Computed values

formula & space group & case & observed & theory & remark & result \\
\hline
rutile MgF2 & P42/mnm & Ag substituting for Mg, under +1.5% of biaxial strain in the (001) plane, 1 in 8 & - & AM05 & - & substitution energy E$_{sub}$ 7.91 eV \\
Na$_{2}$BaMgN$_{2}$O$_{8}$ & P$\bar{3}$, No. 147 & - & - & GGA-PBE & doubtful & m$_{h}$* (harmonic average over directions) 2.359 m_e \\
BaPbCaWO6 & I-4 & - & - & r2SCAN+rVV10 & - & electron effective mass 0.88 m_e \\
PbZnO$_{2}$ & P4/nmm, No. 129 & neutral O-site vacancy (next to 4 Pb), 32 atoms per supercell & - & TPSS & - & calculated maximum bandgap in the neighbourhood of the Fermi energy 0.308 eV; calculated energy separation between the highest filled and lowest empty states 0.308 eV \\
Ni$_{7}$PtGeSi$_{3}$ & Pm, No. 6 & - & - & GGA-PBE & - & calculated E$_{gap}$ 0.00 eV \\
ordered Sc$_{0.5}$In$_{0.5}$N & R$\bar{3}$m, No. 166 & neutral Sc antisite on the In site, 28 atoms per supercell & - & GGA-PBEsol & - & average outward displacement of the defect's nearest neighbors -0.052 Å; max. displacement of host atoms 0.059 Å \\
wurtzite zinc(II) selenide & - & Cu incorporated on the Zn sublattice, doped with 8.33% copper and biaxially strained by +2% in the (0001) plane & - & HSE06 & doubtful & total spin moment m$_{s}$ of the cell 0.500 μ_B; max. atomic spin moment m$_{s}$ 0.121 μ_B \\
WSSe & R3m, No. 160 & two-dimensional (2D) nanosheet, 3-layer slab & WSSe (R3m): optical gap = 1.84 eV (film, 1 layer, photoluminescence band centre) & HSE06@PBE & - & calculated E$_{gap}$ 0.99 eV \\